Computed values

Crystal & Symmetry & Case & Functional & Remark & Result & measured \\
\hline
LiGaO2 & Pna21 & - & RPBE & of the electrons alone, at long wavelengths & optical refractive index 1.81; Δn 0.0390 & refractive index = 1.7351 (single crystal, at 580 nm, least principal value) \\
tetragonal CsAuBr3 perovskite & I4/mmm & on the r2SCAN+rVV10 structure & HSE06 with spin-orbit coupling & - & calculated min. direct gap 0.78 eV & optical gap = 1.6 eV (distorted perovskite, optical reflectivity) \\
Bi₂Hg₃S₂Cl₈ & C2/m & - & DFT (PBE) & - & E_form -0.8 eV per atom & - \\
Y2C electride & R-3m & - & optB86b-vdW & - & lattice constant a 3.584 Å; cell length c 18.194 Å & a = 3.616, c = 17.965 Å \\
yellow-phase CsSnI3 & Pnma & - & SCAN & - & E_form -1.0 eV per atom & - \\
PtAs₂ (platinum arsenide) & Pa3̄ & - & B3LYP & - & volume 19 Å³ per atom & volume = 17.70 Å³/atom (diffraction) \\
NaYbP2S6 & P-1 & - & vdW-DF3-opt2 & - & magnetic moment 0.1 Bohr magnetons per atom & - \\
matlockite-type BaClF & P4/nmm & - & r2SCAN0 & - & volume 23 Å³ per atom & volume = 23.56 Å³/atom (diffraction) \\
BaDy₂CuO₅ (barium dysprosium copper oxide) & Pnma & using r2SCAN+D4 cell and atomic positions & PBEsol+U & on the structure from r²SCAN+D4 & electronic dielectric constant 5.22 & - \\
stannite Cu₂ZnGeSe₄ & - & - & DFT (PBE) & - & volume 23 Å³ per atom & volume = 21.73 Å³/atom (diffraction) \\
Heusler Ru₂HfSn & - & - & optB86b-vdW & - & volume 16 Å³ per atom & - \\
Pb2Nb2O3(SeO3)4 & C2/c & - & HSEsol & - & E_form -1.5 eV per atom & - \\
hexagonal LaBr₃ & P6₃/m & - & LAK & - & E_form -2.3 eV per atom & formation enthalpy = -907.2 kJ/mol \\
karrooite (MgTi₂O₅) & Cmcm & - & PET-MAD, Reuss's bound at 300 K, on a structure that the potential relaxed and DFT didn't & - & K0 156 GPa & bulk modulus = 165 GPa (karrooite (pseudobrookite type), ordered cations, K' fixed at 4, high-pressure X-ray diffraction) \\
Ti₅Ge₃ (titanium germanide) & P6₃/mcm & - & LAK & - & local spin moment on Ti 0.00 Bohr magnetons & - \\
monoclinic Ga₂O₃ & - & - & optB86b-vdW & - & volume 11 Å³ per atom & volume = 10.44 Å³/atom (273 K, diffraction) \\
half-Heusler HfNiSn & F-43m & - & HSEsol & - & isotropic shear modulus 92.5 GPa; isotropic Young's modulus 230 GPa; ν (polycrystalline) 0.241; elastic stiffness coefficient c11 283 GPa; elastic stiffness coefficient c12 80.8 GPa; elastic stiffness coefficient c13 80.8 GPa & shear modulus = 65.9 GPa (half-Heusler, isotropic polycrystal, printed as c44, RUS), Young's modulus = 161.1 GPa (half-Heusler, polycrystal, RUS), Poisson's ratio = 0.223 (half-Heusler, polycrystal, RUS) \\
full-Heusler Pd₂HfIn & - & - & rev-vdW-DF2 & - & E_form -0.7 eV per atom & - \\
diamond-cubic Ge & Fd3̄m & - & HSE06 hybrid DFT & - & volume 23 Å³ per atom & volume = 22.63 Å³/atom (diffraction) \\
CaC2-type BaO₂ & - & - & PBE0 & - & static dielectric constant κ 15 & static permittivity = 10.7 (C11, at 2 MHz) \\
α-WSi₂ & - & - & OFR2 & - & elastic stiffness coefficient c33 567 GPa; elastic stiffness coefficient c44 211 GPa; elastic stiffness coefficient c66 213 GPa & C33 = 552.3 GPa, C44 = 211.6 GPa, C66 = 217.5 GPa \\
LiV₃O₈ (lithium vanadium oxide) & P2₁/m & - & r2SCAN+D3 & the highest polar mode's & Γ-point TO mode frequency 1054 1/cm & - \\
trirutile CoTa₂O₆ & - & - & HSE06+D3 & D3 may have made this false; in its own antiferromagnetic order & magnetic moment 0.0 Bohr magnetons per atom & - \\
matlockite-type PbBrF & - & - & revTPSS & - & E_form -1.7 eV per atom & - \\
M'-YTaO₄ & P2/c & - & r2SCAN meta-GGA & - & calculated min. direct gap 4.96 eV & YTaO4 (C2/c): optical gap = 5.0 eV (single crystal, absorption edge from Tauc plots of polarized transmittance) \\
pyrite-type MnTe₂ & - & - & rev-vdW-DF2 & - & local spin moment on Mn 2.88 Bohr magnetons & ordered moment = 5 μB (cubic, for Mn, 4.2 K) \\
Eu2W3O12 & C2/c & - & DFT-LDA & - & lattice constant a 7.539 Å; length of lattice vector b 10.991 Å; cell length c 11.262 Å; lattice angle β 105.97 ° & - \\
NaClO3 & P213 & - & DFT (PBE) & - & calculated min. direct gap 5.62 eV & - \\
TlCr5Se8 & C2/m & - & r2SCAN+D3 & D3 may have made this false & E_form -0.9 eV per atom & - \\
Pb₅S₂I₆ & C2/m & - & rVV10 & - & lattice constant a 14.543 Å; length of lattice vector b 4.498 Å; cell length c 14.831 Å; lattice angle β 97.85 ° & a = 14.338, b = 4.437, c = 14.552 Å (single crystal, single-crystal X-ray diffraction, on the paper's own axes) \\
CrOCl & Pmmn & - & r2SCAN meta-GGA & - & lattice constant a 3.195 Å; cell length c 8.052 Å & a = 3.179 Å (on the paper's own axes) \\
1T-CrTe₂ & - & - & HSE06+D3 & D3 may have made this false & Debye temp. 185 K & - \\